First-principles data

Crystal	Space group	Case	Method	Remark	Result	experimental value
O4ReV	Cmmm, orthorhombic	-	DFT-r2SCAN	-	formation energy -2.09 eV per atom	-
Li2MnSnSe4	I-4	-	DFT-r2SCAN	without LO-TO splitting	highest zone-center phonon 338 cm⁻¹	-
Fe3Al	Fm-3m	-	DFT-r2SCAN	-	ratio of the second-greatest to the greatest of the three principal plasma energies 1; share of sunlight that a flat surface absorbs 38 %; transmittance of daylight through a film 200 nm thick 0.00 %; plasmonic quality −ε1/ε2 at 555 nm 0.40; reflectance at 555 nm 60 %; contrast of the reflectance between polarisations at 555 nm 0 points	-
B4CrPr	Pbam, orthorhombic	-	DFT-r2SCAN	4f moments left out	magnetic moment 0.00 μB per atom	-
(100)-oriented Ga3LiMg3 surface	Cmcm, orthorhombic	-	DFT-r2SCAN	-	work function 3.94 eV	-
AsMg2P3Pb2	C2, monoclinic	-	r2SCAN+rVV10	-	density 4.88 g/cm³; energy above competing phases 208 meV/atom; cohesive energy 3.14 eV/atom	-
Ba2CaUO6	P21/c	temperature: 300	DFT-PBEsol	-	lattice thermal conductivity in its best direction at 300 K by the Boltzmann equation in PBEsol 1.74 W/(m K); mean lattice thermal conductivity with one isotope of each element at 300 K by the Boltzmann equation in PBEsol 1.65 W/(m K); share of the heat-carrying phonons' scattering that is by four-phonon collisions at 300 K by the Boltzmann equation in PBEsol 17.7 %; free path beyond which half of the heat is carried at 300 K by the Boltzmann equation in PBEsol 17.2 nm; lattice thermal conductivity along a at 300 K by the Boltzmann equation in PBEsol 1.74 W/(m K); lattice thermal conductivity along b at 300 K by the Boltzmann equation in PBEsol 1.60 W/(m K)	-
Au2O10Se3	Cmc21, orthorhombic	-	an independent-particle absorption spectrum (r2SCAN, shifted to HSE06's gap)	-	calculated height of the onset of absorption above the band gap 0.59 eV; birefringence at 589 nm 0.257; refractive index at 589 nm 2.09	-
BeMgTe2	Pna21, orthorhombic	-	at 0 K, r2SCAN	-	largest clamped Pockels coefficient r 0.36 pm/V; largest clamped n³r over the permittivity along the field 0.61 pm/V; clamped n³r in the best direction 5.09 pm/V	-
Cu5P2Sr	Immm, orthorhombic	-	DFT-r2SCAN	-	magnetic moment 0.00 μB per atom	-
NbO6RbTe	Imma, orthorhombic	-	DFT-r2SCAN	-	magnetic moment 0.00 μB per atom	-
Au3K2P2Rb	R-3m, rhombohedral	-	r2SCAN+rVV10	-	bulk modulus 30 GPa	-
BiNaO3	Pnma, orthorhombic	-	DFT-r2SCAN	-	formation energy -1.24 eV per atom	-
Rh4Sc3Zn	R-3m, rhombohedral	-	DFT-r2SCAN	-	formation energy -0.97 eV per atom	-
RuSn2	I4/mcm, tetragonal	-	DFT-r2SCAN	-	mean ε2 of the transitions between bands from 800 to 2500 nm 27.8; mean absorption of a small sphere in water from 700 to 1350 nm 6.0 μm² per μm³; mean absorption of a small sphere in water from 400 to 700 nm 14.4 μm² per μm³	-
Ge3SbTe5Tl	R3m, rhombohedral	temperature: 300	DFT-HSE06	-	lattice thermal conductivity along c at 300 K by the Boltzmann equation in HSE06 0.38 W/(m K)	-
Sc4ON3	Cmmm	-	DFT-r2SCAN	-	density 4.39 g/cm³; energy above competing phases 1 meV/atom; cohesive energy 6.68 eV/atom; states at Fermi level 0.17 per eV per atom	-
BaZn2O3	Immm	-	DFT-r2SCAN	-	density 6.53 g/cm³; energy above competing phases 25 meV/atom	-
Y2Ni2Ga	Immm	-	DFT-r2SCAN	-	magnetic moment 0.00 μB per atom	-
Ni15O16	R-3m	-	DFT-r2SCAN	the magnetic order is undecided	magnetic moment 0.00 μB per atom	-
Mo2SBr2	Cmcm	-	DFT-HSE06	-	calculated least direct gap 1.79 eV	band gap = 1.64 eV (292 K, scanning tunnelling spectroscopy)
chalcopyrite CuInTe2	-	-	r2SCAN+rVV10	-	volume 29.8 Å³ per atom	volume = 29.33 Å³/atom (diffraction)
NTaTi	P4/nmm, tetragonal	spin-orbit: if heavy	the Boltzmann equation for a metal (on r2SCAN's electron-phonon coupling, with PBEsol's spin-orbit correction)	-	phonon-limited resistivity at 300 K 38.36 μΩ cm; phonon-limited resistivity at 300 K along the best direction in r2SCAN, with any correction for spin-orbit coupling 30.98 μΩ cm; ratio of the highest to the lowest resistivity by direction in r2SCAN, with any correction for spin-orbit coupling 2.37; mean free path of electrons at 300 K in r2SCAN, with any correction for spin-orbit coupling 5.1 nm; Drude lifetime of the electrons at 300 K in r2SCAN, with any correction for spin-orbit coupling 11.4 fs; resistivity at 300 K of a square wire 8 nm wide in r2SCAN, with any correction for spin-orbit coupling 47.5 μΩ cm	-
PN5S3F2	R3m	-	r2SCAN+rVV10	-	formation energy -0.22 eV per atom	-
(001)-oriented CaGe2Zn2 surface	I4/mmm, tetragonal	-	DFT-r2SCAN	-	work function 3.35 eV	-
ClMoO5PRb	P4/nmm, tetragonal	-	Meep, on r2SCAN+U with the gap of HSE06	-	wire-grid extinction ratio at 248 nm 4.7 dB; wire-grid transmittance at 248 nm 78 %	-
O20Sn7Ti3	Cmmm, orthorhombic	-	the Bethe-Salpeter equation for an X-ray absorption spectrum (on r2SCAN's bands)	at one of O's 6 sites	cross-section at the first peak of the O K edge by the Bethe-Salpeter equation 0.74 Mb	-
Pd4Zn	R-3m, rhombohedral	-	DFT-r2SCAN	the magnetic order is undecided	magnetic moment 0.00 μB per atom	-
(20-25)-oriented Ca2GeRh3 surface	R-3m, rhombohedral	-	DFT-r2SCAN	-	work function 3.24 eV	-
GeLi4MnO6	C2, monoclinic	-	r2SCAN+U	-	formation energy -2.20 eV per atom	-
SrHgSn	P63mc	-	r2SCAN+rVV10	-	spin polarisation of the current, negative for the minority spin 0.00 %; root-mean-square Fermi velocity 5.58 10⁵ m/s; lowest plasma frequency of any direction 1.09 eV; resistivity times mean free path 154.1 10⁻¹⁶ Ω m²; resistivity times mean free path, along the best axis 133.9 10⁻¹⁶ Ω m²; resistivity times mean free path, along the worst axis 220.6 10⁻¹⁶ Ω m²	-
N2Sc7Sn3	I4/mmm, tetragonal	-	DFT-r2SCAN	-	density 5.02 g/cm³; energy above competing phases 15 meV/atom; cohesive energy 5.16 eV/atom; states at Fermi level 0.52 per eV per atom	-